According to r2SCAN+U, MgMo2O4 [Fd-3m, No. 227] has a bulk modulus K of 158 GPa.

According to r2SCAN+U, Cs2GaNiO4 [I-4, No. 82] has a bulk modulus K of 71 GPa.

At the DFT-r2SCAN level, Be4P4Si [P-43m, No. 215] shows a bulk modulus K of 104 GPa.

At the DFT-r2SCAN level, Mn2SbTe [P-6m2, No. 187] shows a bulk modulus K of 55 GPa.

According to r2SCAN+rVV10, P12S5Sn5 [P21, No. 4] has a bulk modulus K of 28 GPa.

According to r2SCAN+U, Ba4Sr4PbFe4Hf2O16Br6 [P-4m2] has a bulk modulus K of 54 GPa.

At the DFT-r2SCAN level, CrLiS4V2 [P3m1, No. 156] shows a bulk modulus K of 72 GPa.

According to DFT-r2SCAN, B32Lu7OsRe2ThV5 [Pm, No. 6] has a bulk modulus K of 227 GPa.

According to DFT-r2SCAN, Y3PN4 [R3m] has a bulk modulus K of 143 GPa.

According to DFT-r2SCAN, GaGeScZn [Pmmm, No. 47] has a bulk modulus K of 86 GPa.

According to r2SCAN+rVV10, Al4GeSnTe2 [I-42m, No. 121] has a bulk modulus K of 53 GPa.

At the DFT-r2SCAN level, BeGa4S7 [Imm2, No. 44] shows a bulk modulus K of 49 GPa.

At the DFT-r2SCAN level, Ca2Cu3Zn14 [R-3m, No. 166] shows a bulk modulus K of 89 GPa.

According to r2SCAN+rVV10, Bi3O2Sr7 [I4/mmm, No. 139] has a bulk modulus K of 40 GPa.

At the DFT-r2SCAN level, NiBe2 [R3m] shows a bulk modulus K of 164 GPa.

At the DFT-r2SCAN level, Al31Fe8Ir3Os5 [Pmm2, No. 25] shows a bulk modulus K of 177 GPa.

At the r2SCAN+rVV10 level, In2NiRh [P4/mmm, No. 123] shows a bulk modulus K of 160 GPa.

According to r2SCAN+D3, NaBaAsTe3 [P-3] has a bulk modulus K of 23 GPa.

According to DFT-r2SCAN, cubic NiP2 has a bulk modulus K of 157 GPa.

At the r2SCAN+rVV10 level, AgBiCa2Te4 [Cmmm, No. 65] shows a bulk modulus K of 46 GPa.

According to r2SCAN+D3, Ba2CdTaO6 [Fm-3m] has a bulk modulus K of 130 GPa.

At the r2SCAN+rVV10 level, As2CaGa2 [R-3m, No. 166] shows a bulk modulus K of 64 GPa.

According to r2SCAN+rVV10, CsAg3Hg2SnAs4Se12 [P-42c] has a bulk modulus K of 29 GPa.

According to r2SCAN+rVV10, NbO2 [I4/mmm] has a bulk modulus K of 184 GPa. Measurements on NbO2 (distorted rutile (alpha), I41/a) find a bulk modulus of 236 GPa (single crystal, ultrasonic measurements).

According to DFT-r2SCAN, C2Li4LuO4Sc3 [C2/m, No. 12] has a bulk modulus K of 132 GPa.

At the r2SCAN+U level, Ba2CuMoO6 [Cmc21, No. 36] shows a bulk modulus K of 100 GPa.

At the r2SCAN+U level, K2O7V2Zn [P42/mnm, No. 136] shows a bulk modulus K of 41 GPa.

At the DFT-r2SCAN level, IrOs4Re2 [P63/mmc, No. 194] shows a bulk modulus K of 414 GPa.

At the DFT-r2SCAN level, La2Pd3Si5 [Ibam, No. 72] shows a bulk modulus K of 126 GPa.

According to DFT-r2SCAN, InSnTa8 [R-3m, No. 166] has a bulk modulus K of 185 GPa.

At the r2SCAN+rVV10 level, AgSb3 [R-3m, No. 166] shows a bulk modulus K of 70 GPa.

According to r2SCAN+rVV10, Cd5I4P2 [P31m, No. 157] has a bulk modulus K of 24 GPa.